ordered SnS0.6Se0.4 (Imm2), lattice fixed to that of Pb5S3Se2 by GGA-PBE => theoretical smallest direct gap 0.293 eV
LaGaSe3 (Pm-3m) by PET-OMAD-S (machine-learned potential) (remark: without LO-TO splitting) => top optical phonon 230 cm⁻¹
NaAuSe (P4/nmm) by revPBE => lowest optical phonon at the zone centre (negative if imaginary) -66.59 cm⁻¹
silica (P6222), at a pressure of 9 GPa by rigid-ion Morse (force field) => enthalpy relative to the P3121 structure 111.7 meV/atom
wurtzite aluminum nitride, (0001) in-plane biaxial strain of -1.6% by MEAM (force field) => lowest optical phonon at the zone centre (negative if imaginary) 174.1 cm⁻¹
ordered Hf0.25Zr0.25Ti0.5Re2 (P3m1) by GGA-PBE => density of states within about 0.4 eV of the Fermi level 1.000 states/eV per atom
Ta4Co7Cu (C2/m), (100) in-plane biaxial strain of -0.5% by GGA-PBEsol => longest distance from Cu to its first shell of neighbours 2.367 Å, strain normal to the (100) plane 0.368 %
ordered Ta0.5Nb0.5SSe, sheet, εxx = +2%, other strain components zero, x ∥ shortest lattice vector by PET-OMat-S (machine-learned potential) => energy relative to the unstrained cell 3.515 meV/atom, uniaxial stress, positive in tension 1.589 N/m
D03 Fe3Ga (Fm-3m) by GGA-PBE => net moment 1.54 μB per atom
iron (I4/mmm) by GGA-PBEsol => volume 10.2 Å³ per atom [experiment: Fe (Im-3m): volume 11.64 Å³/atom (10 K, diffraction)]
Sn2CGe (P3m1) by DFT-LDA (remark: doubtful: it includes the strain energy of another functional's geometry) => energy of formation 0.69 eV per atom
NbW3S8 (Pmm2), under uniaxial strain of +2.4% in the [001] direction, other dimensions fixed by r²SCAN+rVV10 => density of states within about 0.4 eV of the Fermi level 0.213 states/eV per atom